First-principles data

* AlB2-type MgB2, -1.5% uniaxial deformation along [11-20]: r2SCAN electrical resistivity at 300 K 6.3 μΩ-cm; vs expt.: unstrained MgB2 (P6/mmm): resistivity = 9.6 μΩ cm (polycrystal, 300 K)
* rock salt TiC, +1.2% equibiaxial strain in (001): PBEsol electrical resistivity at 300 K 13.5 μΩ-cm; vs expt.: unstrained TiC (NaCl type, Fm-3m): resistivity = 50 μΩ cm
* Ca3SnN [Pm-3m, No. 221]: PBEsol electrical resistivity at 300 K 55.3 μΩ-cm
* hcp Hf [P6_3/mmc, No. 194], under +6.75% shear between [1-100] and [11-20]: PBEsol electrical resistivity at 300 K 44.5 μΩ-cm; vs expt.: unstrained Hf (hcp, P63/mmc): resistivity = 30.6 μΩ cm
* ordered NiGe0.5Si0.5 [Pmm2, No. 25]: r2SCAN electrical resistivity at 300 K 10.3 μΩ-cm
* fcc Ir, +3% equibiaxial strain in (001), other strain components zero: PBEsol electrical resistivity at 300 K 6.2 μΩ-cm; vs expt.: unstrained Ir (fcc, Fm-3m): resistivity = 5.1 μΩ cm (293 K)
* Nb2SC MAX phase [P63/mmc]: PBEsol electrical resistivity at 300 K 28.2 μΩ-cm
* RhPtRuAl3 [P4mm, No. 99]: r2SCAN electrical resistivity at 300 K 8.2 μΩ-cm
* hexagonal NbB2, +1% uniaxial deformation along [0001]: PBEsol (remark: doubtful) electrical resistivity at 300 K 8.8 μΩ-cm; vs expt.: unstrained NbB2 (hexagonal, P6/mmm): resistivity = 32 μΩ cm
* HfRhCoAl [P4mm, No. 99], fixed TiRhCoAl cell: PBEsol electrical resistivity at 300 K 24.9 μΩ-cm
* CsCl-type LiAg [Pm-3m]: PBEsol electrical resistivity at 300 K 7.4 μΩ-cm
* AlB2-type ZrB2, under 5 GPa: r2SCAN electrical resistivity at 300 K 4.8 μΩ-cm; vs expt.: ZrB2 (AlB2 type, P6/mmm) at ambient pressure: resistivity = 9.2 μΩ cm (293 K)
* Ti2AlC MAX phase [P6_3/mmc, No. 194], +1% equibiaxial strain in (0001): PBEsol electrical resistivity at 300 K 11.6 μΩ-cm; vs expt.: unstrained Ti2AlC (P63/mmc): resistivity = 36 μΩ cm (295 K)
* TaWTiRu [F-43m, No. 216], fixed TaWMoRu cell: r2SCAN electrical resistivity at 300 K 10.7 μΩ-cm
* Nb [Im-3m]: PBEsol electrical resistivity at 300 K 16.2 μΩ-cm; vs expt.: resistivity = 15 μΩ cm (298 K)
* D022 TaAl3 [I4/mmm]: PBEsol (remark: doubtful) electrical resistivity at 300 K 23.7 μΩ-cm; vs expt.: resistivity = 141.9 μΩ cm
* epsilon-TaN [P-62m, No. 189], under 9 GPa: r2SCAN electrical resistivity at 300 K 10.3 μΩ-cm; vs expt.: TaN (ε, P-62m) at ambient pressure: resistivity = 128 μΩ cm
* Be [P63/mmc], +2.4% uniaxial strain along [0001]: PBEsol (remark: doubtful) electrical resistivity at 300 K 3.9 μΩ-cm; vs expt.: unstrained Be (P63/mmc): resistivity = 4 μΩ cm (298 K, conductivity)
* MoVC2 [P-3m1, No. 164]: r2SCAN electrical resistivity at 300 K 45.9 μΩ-cm
* C15 CaNi2: PBEsol electrical resistivity at 300 K 23.4 μΩ-cm
* L12 YIn3, under 6 GPa: PBEsol electrical resistivity at 300 K 10.2 μΩ-cm; vs expt.: YIn3 (Pm-3m) at ambient pressure: resistivity = 8 μΩ cm (single crystal, 295 K, four-wire resistance)
* B2 MgY [Pm-3m], +2.4% uniaxial strain along [110], other dimensions held: r2SCAN electrical resistivity at 300 K 31.3 μΩ-cm
* CsAu2 [P6/mmm, No. 191]: PBEsol (remark: doubtful) electrical resistivity at 300 K 15.0 μΩ-cm
* CaPd5 [P6/mmm, No. 191]: PBEsol electrical resistivity at 300 K 17.3 μΩ-cm